Relaxed structures from a DFT study of interstitial P in Al2O3 (R-3c)

They can include metastable forms and reference structures, such as a clean host or a free molecule. Learned potentials proposed many of the starting structures, and made any amorphous part.

A periodic cell (Al32O48P, charge -2, net moment 1 μB), relaxed in HSE06 with forces of up to 0.14 eV/Å left:
81
Lattice="-4.7595 -8.2436 0 -9.5189 0 0 -4.7595 -2.7479 -8.6638" pbc="T T T"
Al -14.27 -8.199 -8.463
Al -9.502 -8.207 -8.533
Al -7.12 -4.076 -8.415
Al -11.96 -4.189 -8.156
O -10.722 -5.538 -7.778
O -13.748 -4.004 -7.745
O -13.366 -9.554 -7.588
O -8.58 -9.526 -7.642
O -15.897 -8.279 -7.633
O -11.165 -8.321 -7.594
O -13.561 -6.761 -7.619
O -8.686 -6.756 -7.639
O -6.202 -5.444 -7.577
O -8.72 -4.161 -7.588
O -11.109 -2.609 -7.623
O -6.481 -2.556 -7.572
Al -11.834 -6.804 -6.893
Al -7.079 -6.776 -6.76
Al -4.862 -2.614 -6.775
Al -9.476 -2.726 -6.739
Al -16.533 -9.394 -6.38
Al -9.414 -5.493 -6.4
O -12.335 -5.145 -6.41
Al -11.957 -9.518 -6.246
Al -14.152 -5.419 -6.055
O -14.912 -9.665 -5.456
O -7.885 -8.023 -5.461
O -10.332 -9.615 -5.422
O -12.658 -8.024 -5.394
O -15.202 -6.871 -5.419
O -10.494 -6.754 -5.448
O -7.842 -5.573 -5.443
O -10.067 -4.052 -5.439
O -5.575 -3.951 -5.404
O -8.049 -2.681 -5.404
P -12.608 -2.722 -5.204
Al -11.676 -4.623 -4.829
Al -9.543 -8.17 -4.601
Al -7.184 -4.09 -4.582
Al -14.299 -8.248 -4.502
O -13.194 -5.592 -4.448
Al -7.146 -6.845 -4.12
Al -9.536 -2.735 -4.073
Al -12.026 -6.958 -3.959
Al -4.886 -2.714 -3.937
O -6.27 -8.236 -3.28
O -8.805 -6.925 -3.285
O -11.128 -5.397 -3.251
O -6.396 -5.374 -3.274
O -10.995 -8.227 -3.236
O -8.59 -4.12 -3.249
O -6.507 -2.83 -3.205
O -8.795 -1.313 -3.207
O -4.059 -1.156 -3.244
O -11.091 -2.782 -3.141
O -13.592 -7.212 -3.049
O -4.004 -3.842 -2.87
Al -4.642 -5.491 -2.654
Al -9.51 -5.464 -2.405
Al -2.389 -1.331 -2.404
Al -7.166 -1.359 -2.291
Al -11.912 -4.032 -1.984
Al -9.518 -8.211 -1.937
Al -7.124 -4.116 -1.906
Al -14.293 -8.265 -1.803
O -12.786 -5.506 -1.167
O -5.635 -1.357 -1.159
O -12.604 -8.373 -1.052
O -7.876 -8.293 -1.096
O -10.243 -6.732 -1.1
O -8.066 -5.486 -1.103
O -5.538 -4.264 -1.05
O -10.25 -4.208 -1.098
O -10.484 -1.34 -1.07
O -5.513 -6.773 -1.047
O -7.868 -2.64 -0.999
O -3.049 -2.554 -1.04
Al -4.724 -2.739 -0.4
Al -11.908 -6.884 -0.297
Al -7.14 -6.839 -0.241
Al -9.554 -2.71 -0.189

A periodic cell (Al32O48P, charge -3), relaxed in HSE06 with forces of up to 0.18 eV/Å left:
81
Lattice="-4.7595 -8.2436 0 -9.5189 0 0 -4.7595 -2.7479 -8.6638" pbc="T T T"
Al -14.272 -8.215 -8.463
Al -9.498 -8.205 -8.546
Al -7.114 -4.072 -8.421
Al -11.963 -4.2 -8.114
O -10.719 -5.538 -7.77
O -13.753 -4.077 -7.778
O -8.586 -9.513 -7.685
O -13.354 -9.563 -7.588
O -15.896 -8.288 -7.617
O -11.159 -8.331 -7.606
O -13.558 -6.786 -7.64
O -8.688 -6.753 -7.644
O -6.214 -5.461 -7.598
O -8.716 -4.162 -7.582
O -11.091 -2.614 -7.644
O -6.452 -2.561 -7.573
Al -11.837 -6.834 -6.89
Al -7.082 -6.775 -6.76
Al -4.803 -2.656 -6.783
Al -9.479 -2.725 -6.737
Al -9.425 -5.496 -6.385
O -12.334 -5.211 -6.393
Al -16.539 -9.39 -6.338
Al -11.937 -9.535 -6.246
Al -14.151 -5.396 -6.051
O -14.893 -9.66 -5.457
O -7.889 -7.988 -5.462
O -10.35 -9.594 -5.403
O -12.653 -8.018 -5.405
O -15.197 -6.865 -5.422
O -10.479 -6.775 -5.449
O -7.848 -5.562 -5.44
O -10.085 -4.045 -5.441
O -5.612 -3.978 -5.418
O -8.05 -2.683 -5.405
P -12.693 -2.691 -5.266
Al -11.735 -4.545 -4.834
Al -9.539 -8.177 -4.589
Al -7.177 -4.081 -4.581
Al -14.289 -8.243 -4.509
O -13.216 -5.572 -4.428
Al -7.149 -6.835 -4.123
Al -9.545 -2.735 -4.074
Al -12.013 -6.935 -3.976
Al -4.841 -2.679 -3.909
O -6.271 -8.237 -3.291
O -8.804 -6.907 -3.282
O -11.13 -5.385 -3.273
O -6.395 -5.375 -3.268
O -8.583 -4.117 -3.253
O -11.007 -8.208 -3.219
O -6.489 -2.825 -3.204
O -8.79 -1.313 -3.212
O -4.084 -1.11 -3.179
O -13.587 -7.217 -3.06
O -11.052 -2.803 -3.096
O -4.006 -3.84 -2.839
Al -4.633 -5.494 -2.668
Al -9.515 -5.456 -2.413
Al -2.393 -1.344 -2.432
Al -7.163 -1.358 -2.283
Al -11.909 -4.032 -1.982
Al -9.522 -8.202 -1.914
Al -7.119 -4.118 -1.911
Al -14.294 -8.269 -1.813
O -12.777 -5.507 -1.177
O -12.614 -8.375 -1.052
O -7.872 -8.286 -1.08
O -5.514 -6.769 -1.069
O -10.248 -6.727 -1.096
O -8.064 -5.492 -1.11
O -10.251 -4.226 -1.095
O -5.642 -1.355 -1.144
O -10.487 -1.338 -1.079
O -5.544 -4.259 -1.039
O -7.866 -2.654 -1.017
O -3.05 -2.547 -1.038
Al -4.722 -2.735 -0.392
Al -11.917 -6.892 -0.28
Al -7.129 -6.84 -0.24
Al -9.552 -2.729 -0.203

A periodic cell (Al32O48P, charge +5), relaxed in DD-RSH-CAM with forces of up to 0.40 eV/Å left:
81
Lattice="-4.7595 -8.2436 0 -9.5189 0 0 -4.7595 -2.7479 -8.6638" pbc="T T T"
Al -14.299 -8.279 -8.43
Al -11.872 -4.144 -8.43
Al -7.148 -4.109 -8.429
O -13.351 -9.615 -7.562
O -15.943 -8.346 -7.552
O -13.547 -6.772 -7.633
O -10.99 -5.534 -7.553
O -6.222 -5.514 -7.633
O -8.779 -4.26 -7.563
O -13.551 -4.243 -7.633
O -11.19 -2.653 -7.564
O -6.386 -2.648 -7.553
O -8.582 -9.648 -7.49
O -11.193 -8.375 -7.488
O -8.786 -6.748 -7.489
Al -9.519 -8.257 -6.902
Al -11.948 -6.886 -6.763
Al -7.118 -6.841 -6.764
Al -9.521 -2.763 -6.776
Al -4.736 -2.803 -6.765
Al -14.28 -5.509 -6.587
Al -16.644 -9.691 -6.237
Al -11.959 -9.614 -6.235
Al -9.477 -5.466 -6.237
O -10.208 -9.656 -5.469
O -7.97 -8.158 -5.471
O -10.385 -6.963 -5.47
O -15.03 -9.783 -5.417
O -10.207 -4.026 -5.417
O -8.085 -2.724 -5.417
O -12.655 -8.085 -5.346
O -15.094 -6.794 -5.341
O -12.76 -5.577 -5.342
O -7.803 -5.633 -5.347
O -5.466 -4.165 -5.343
O -12.863 -2.812 -5.349
Al -14.318 -8.365 -4.618
Al -11.793 -4.113 -4.615
Al -7.215 -4.052 -4.617
Al -9.521 -8.257 -4.347
Al -4.761 -5.507 -4.238
Al -9.52 -2.763 -4.081
Al -11.853 -6.923 -4.037
Al -7.196 -6.903 -4.037
Al -4.748 -2.703 -4.037
O -6.213 -8.26 -3.301
O -11.174 -5.392 -3.3
O -8.554 -4.158 -3.261
O -11.209 -2.9 -3.262
O -6.414 -2.877 -3.302
O -8.796 -1.226 -3.262
O -10.972 -8.255 -3.198
O -8.79 -7.002 -3.2
O -4 -4.265 -3.152
O -4.038 -1.271 -3.2
O -13.582 -6.776 -3.141
O -6.213 -5.476 -3.146
Al -9.527 -5.521 -2.391
Al -7.129 -1.391 -2.391
Al -2.387 -1.379 -2.391
Al -14.273 -8.312 -1.944
Al -11.86 -4.104 -1.945
Al -7.187 -4.117 -1.944
Al -9.519 -8.258 -1.765
P -4.762 -5.518 -1.798
O -12.643 -8.349 -1.088
O -5.45 -6.757 -1.146
O -12.862 -5.486 -1.148
O -8.036 -5.509 -1.088
O -10.244 -4.264 -1.127
O -5.489 -4.298 -1.148
O -3.124 -2.677 -1.088
O -7.86 -2.641 -1.127
O -10.458 -1.387 -1.127
O -7.837 -8.355 -1.047
O -10.28 -6.755 -1.047
O -5.684 -1.423 -1.049
Al -9.521 -2.764 -0.407
Al -11.943 -6.889 -0.187
Al -7.124 -6.844 -0.186
Al -4.735 -2.797 -0.187

A periodic cell (Al32O48P, charge +4, net moment 1 μB), relaxed in DD-RSH-CAM with forces of up to 0.20 eV/Å left:
81
Lattice="-4.7595 -8.2436 0 -9.5189 0 0 -4.7595 -2.7479 -8.6638" pbc="T T T"
Al -14.272 -8.206 -8.427
Al -9.497 -8.246 -8.427
Al -7.159 -4.117 -8.427
O -13.348 -9.598 -7.622
O -11.164 -8.35 -7.623
O -15.922 -8.346 -7.568
O -8.795 -6.745 -7.567
O -6.212 -5.476 -7.567
O -6.418 -2.619 -7.623
O -8.612 -9.621 -7.537
O -13.525 -6.75 -7.539
O -10.958 -5.485 -7.501
O -13.557 -4.233 -7.5
O -8.792 -4.196 -7.537
O -11.174 -2.605 -7.501
Al -11.895 -4.107 -6.863
Al -11.852 -6.903 -6.766
Al -7.137 -6.857 -6.751
Al -4.82 -2.75 -6.765
Al -9.498 -2.673 -6.765
Al -11.896 -9.603 -6.505
Al -16.642 -9.554 -6.233
Al -14.326 -5.495 -6.233
Al -9.48 -5.519 -6.233
O -12.575 -5.498 -5.473
O -10.359 -4.005 -5.474
O -12.758 -2.827 -5.473
O -14.995 -9.731 -5.414
O -7.862 -8.113 -5.414
O -15.207 -6.855 -5.415
O -10.455 -6.857 -5.414
O -7.861 -5.603 -5.414
O -5.479 -3.983 -5.414
O -10.367 -9.703 -5.345
O -12.578 -8.235 -5.344
O -7.985 -2.636 -5.345
Al -14.334 -8.215 -4.595
Al -9.476 -8.188 -4.595
Al -7.122 -4.165 -4.595
Al -11.897 -4.108 -4.338
Al -7.137 -6.856 -4.086
Al -11.861 -6.793 -4.072
Al -4.72 -2.796 -4.072
Al -9.588 -2.735 -4.072
Al -7.137 -1.36 -4.036
O -10.958 -8.208 -3.328
O -6.221 -8.238 -3.259
O -13.529 -6.967 -3.285
O -8.79 -6.959 -3.259
O -6.4 -5.371 -3.259
O -8.603 -4.093 -3.284
O -6.397 -2.87 -3.328
O -4.039 -1.263 -3.284
O -8.816 -1.244 -3.328
O -11.165 -5.356 -3.204
O -3.825 -4.118 -3.204
O -11.18 -2.85 -3.205
Al -9.509 -5.46 -2.397
Al -4.742 -5.502 -2.396
Al -2.402 -1.366 -2.397
Al -14.345 -8.225 -1.988
Al -9.479 -8.173 -1.988
Al -7.107 -4.17 -1.989
Al -11.896 -4.108 -1.779
P -7.137 -1.362 -1.51
O -12.661 -8.359 -1.052
O -7.873 -8.355 -1.118
O -10.261 -6.765 -1.083
O -5.474 -6.747 -1.118
O -8.065 -5.47 -1.118
O -5.495 -4.2 -1.083
O -7.836 -2.647 -1.054
O -10.415 -1.363 -1.084
O -5.675 -1.323 -1.054
O -12.819 -5.51 -1.041
O -10.22 -4.208 -1.041
O -3.131 -2.609 -1.04
Al -7.138 -6.857 -0.374
Al -11.867 -6.85 -0.162
Al -4.768 -2.764 -0.162
Al -9.537 -2.711 -0.162

A periodic cell (Al32O48P, charge -2, net moment 1 μB), relaxed in DD-RSH-CAM with forces of up to 0.22 eV/Å left:
81
Lattice="-4.7595 -8.2436 0 -9.5189 0 0 -4.7595 -2.7479 -8.6638" pbc="T T T"
Al -14.27 -8.2 -8.465
Al -9.501 -8.207 -8.538
Al -7.124 -4.078 -8.422
Al -11.966 -4.196 -8.145
O -10.714 -5.523 -7.777
O -13.743 -4.006 -7.731
O -13.361 -9.554 -7.586
O -8.58 -9.527 -7.647
O -15.892 -8.282 -7.626
O -11.171 -8.318 -7.597
O -13.563 -6.764 -7.627
O -8.689 -6.75 -7.634
O -6.21 -5.449 -7.59
O -8.715 -4.157 -7.587
O -11.114 -2.615 -7.62
O -6.485 -2.555 -7.576
Al -11.83 -6.801 -6.906
Al -7.078 -6.776 -6.761
Al -4.874 -2.61 -6.784
Al -9.472 -2.724 -6.739
Al -16.533 -9.392 -6.382
Al -9.404 -5.487 -6.405
O -12.35 -5.165 -6.413
Al -11.957 -9.516 -6.243
Al -14.149 -5.429 -6.031
O -14.915 -9.673 -5.451
O -7.881 -8.022 -5.457
O -10.496 -6.747 -5.461
O -10.329 -9.608 -5.431
O -12.659 -8.031 -5.381
O -15.204 -6.872 -5.414
O -7.835 -5.573 -5.445
O -10.066 -4.052 -5.446
O -5.569 -3.958 -5.397
O -8.049 -2.683 -5.404
P -12.608 -2.739 -5.205
Al -11.666 -4.647 -4.854
Al -9.547 -8.165 -4.603
Al -7.181 -4.09 -4.583
Al -14.304 -8.256 -4.502
O -13.174 -5.603 -4.451
Al -7.147 -6.845 -4.121
Al -9.533 -2.735 -4.062
Al -12.036 -6.966 -3.952
Al -4.878 -2.717 -3.923
O -6.272 -8.239 -3.284
O -8.807 -6.924 -3.288
O -11.123 -5.384 -3.262
O -6.392 -5.375 -3.274
O -10.999 -8.221 -3.235
O -8.585 -4.121 -3.249
O -6.499 -2.832 -3.199
O -8.794 -1.31 -3.204
O -4.063 -1.15 -3.24
O -13.605 -7.214 -3.053
O -11.089 -2.77 -3.128
O -4.003 -3.856 -2.871
Al -4.636 -5.495 -2.664
Al -9.513 -5.463 -2.407
Al -2.387 -1.323 -2.395
Al -7.164 -1.361 -2.283
Al -11.913 -4.024 -1.985
Al -9.519 -8.209 -1.942
Al -7.121 -4.116 -1.903
Al -14.293 -8.258 -1.8
O -12.789 -5.508 -1.169
O -5.631 -1.354 -1.169
O -12.605 -8.37 -1.056
O -7.877 -8.29 -1.097
O -10.245 -6.73 -1.104
O -8.068 -5.484 -1.107
O -10.25 -4.21 -1.097
O -10.483 -1.33 -1.064
O -5.515 -6.774 -1.038
O -5.538 -4.259 -1.043
O -7.87 -2.634 -0.998
O -3.061 -2.546 -1.046
Al -4.731 -2.733 -0.399
Al -11.909 -6.886 -0.298
Al -7.141 -6.836 -0.24
Al -9.558 -2.709 -0.182

A periodic cell (Al32O48P, charge -3), relaxed in DD-RSH-CAM with forces of up to 0.19 eV/Å left:
81
Lattice="-4.7595 -8.2436 0 -9.5189 0 0 -4.7595 -2.7479 -8.6638" pbc="T T T"
Al -9.498 -8.205 -8.554
Al -14.273 -8.216 -8.467
Al -7.117 -4.075 -8.426
Al -11.97 -4.205 -8.1
O -10.717 -5.52 -7.764
O -13.752 -4.083 -7.775
O -8.586 -9.513 -7.695
O -13.556 -6.793 -7.653
O -13.351 -9.564 -7.586
O -15.892 -8.293 -7.61
O -11.167 -8.329 -7.609
O -8.691 -6.747 -7.64
O -6.224 -5.468 -7.614
O -8.711 -4.159 -7.579
O -11.095 -2.62 -7.639
O -6.454 -2.561 -7.575
Al -11.835 -6.836 -6.898
Al -7.082 -6.775 -6.763
Al -4.811 -2.656 -6.797
Al -9.475 -2.725 -6.736
Al -9.417 -5.493 -6.389
O -12.349 -5.233 -6.394
Al -16.536 -9.387 -6.333
Al -11.936 -9.534 -6.241
Al -14.147 -5.4 -6.021
O -14.895 -9.666 -5.451
O -7.883 -7.986 -5.459
O -10.479 -6.771 -5.461
O -10.349 -9.584 -5.41
O -12.656 -8.023 -5.393
O -15.196 -6.863 -5.418
O -7.844 -5.564 -5.441
O -10.085 -4.046 -5.448
O -5.613 -3.992 -5.416
O -8.051 -2.684 -5.405
P -12.701 -2.704 -5.275
Al -11.725 -4.566 -4.855
Al -9.543 -8.172 -4.594
Al -7.175 -4.081 -4.584
Al -14.293 -8.249 -4.506
O -13.198 -5.58 -4.424
Al -7.15 -6.836 -4.124
Al -9.543 -2.734 -4.063
Al -12.021 -6.943 -3.969
Al -4.833 -2.675 -3.886
O -6.273 -8.238 -3.294
O -8.807 -6.906 -3.285
O -11.125 -5.376 -3.281
O -6.39 -5.377 -3.268
O -8.578 -4.116 -3.255
O -11.008 -8.201 -3.22
O -6.484 -2.826 -3.2
O -8.788 -1.311 -3.211
O -4.081 -1.105 -3.181
O -13.599 -7.217 -3.064
O -11.052 -2.791 -3.087
O -4.005 -3.847 -2.837
Al -4.624 -5.495 -2.687
Al -9.515 -5.455 -2.415
Al -2.388 -1.336 -2.421
Al -7.162 -1.358 -2.276
Al -11.909 -4.023 -1.984
Al -9.522 -8.202 -1.918
Al -7.116 -4.119 -1.908
Al -14.292 -8.261 -1.809
O -12.78 -5.508 -1.179
O -5.637 -1.354 -1.156
O -12.614 -8.371 -1.059
O -7.873 -8.283 -1.08
O -5.516 -6.77 -1.06
O -10.248 -6.727 -1.097
O -8.066 -5.493 -1.114
O -10.251 -4.229 -1.098
O -10.487 -1.328 -1.075
O -5.546 -4.25 -1.028
O -7.864 -2.65 -1.019
O -3.063 -2.539 -1.044
Al -4.731 -2.728 -0.386
Al -11.919 -6.893 -0.279
Al -7.131 -6.839 -0.238
Al -9.554 -2.731 -0.196

A periodic cell (Al32O48P, charge +4, atomic moments summing to 0.7 μB), relaxed in r2SCAN:
81
Lattice="-4.7595 -8.2436 0 -9.5189 0 0 -4.7595 -2.7479 -8.6638" pbc="T T T"
Al -14.297 -8.241 -8.429
Al -11.876 -4.121 -8.429
Al -7.136 -4.085 -8.429
O -13.357 -9.597 -7.569
O -13.557 -6.745 -7.626
O -6.212 -5.473 -7.625
O -13.54 -4.226 -7.625
O -8.78 -4.22 -7.569
O -11.173 -2.628 -7.57
O -8.582 -9.614 -7.522
O -15.928 -8.318 -7.536
O -11.182 -8.347 -7.521
O -8.786 -6.727 -7.521
O -10.993 -5.496 -7.536
O -6.388 -2.631 -7.537
Al -9.516 -8.23 -6.88
Al -11.96 -6.865 -6.766
Al -7.111 -6.797 -6.766
Al -4.718 -2.786 -6.766
Al -9.517 -2.735 -6.753
Al -14.276 -5.482 -6.502
Al -16.616 -9.643 -6.238
Al -11.95 -9.619 -6.237
Al -9.503 -5.429 -6.238
O -10.2 -9.619 -5.474
O -7.976 -8.13 -5.476
O -10.376 -6.946 -5.475
O -15.002 -9.725 -5.413
O -12.618 -8.104 -5.413
O -7.856 -5.61 -5.413
O -10.24 -3.992 -5.414
O -12.836 -2.736 -5.414
O -8.068 -2.733 -5.414
O -15.123 -6.763 -5.344
O -12.743 -5.577 -5.344
O -5.442 -4.111 -5.343
Al -14.262 -8.292 -4.592
Al -11.85 -4.065 -4.592
Al -7.198 -4.09 -4.592
Al -9.517 -8.23 -4.342
Al -11.852 -6.916 -4.072
Al -7.21 -6.865 -4.072
Al -9.517 -2.734 -4.083
Al -4.728 -2.666 -4.073
Al -4.757 -5.482 -4.019
O -6.224 -8.215 -3.284
O -13.527 -6.994 -3.307
O -11.177 -5.385 -3.284
O -6.442 -5.373 -3.307
O -8.606 -4.117 -3.258
O -3.822 -4.077 -3.308
O -11.168 -2.832 -3.257
O -6.39 -2.845 -3.284
O -8.776 -1.254 -3.258
O -10.968 -8.242 -3.203
O -8.801 -6.968 -3.203
O -4.022 -1.236 -3.203
Al -9.54 -5.486 -2.395
Al -7.123 -1.379 -2.395
Al -2.369 -1.339 -2.395
Al -14.248 -8.287 -1.98
Al -11.862 -4.055 -1.98
Al -7.2 -4.105 -1.98
Al -9.517 -8.23 -1.785
P -4.758 -5.483 -1.526
O -12.633 -8.322 -1.084
O -8.036 -5.487 -1.084
O -10.256 -4.233 -1.111
O -7.851 -2.627 -1.112
O -3.122 -2.642 -1.084
O -10.444 -1.345 -1.111
O -7.839 -8.324 -1.047
O -5.459 -6.781 -1.044
O -10.276 -6.732 -1.048
O -12.802 -5.442 -1.043
O -5.531 -4.228 -1.042
O -5.676 -1.393 -1.048
Al -9.517 -2.735 -0.368
Al -11.91 -6.881 -0.17
Al -7.152 -6.833 -0.169
Al -4.729 -2.734 -0.169
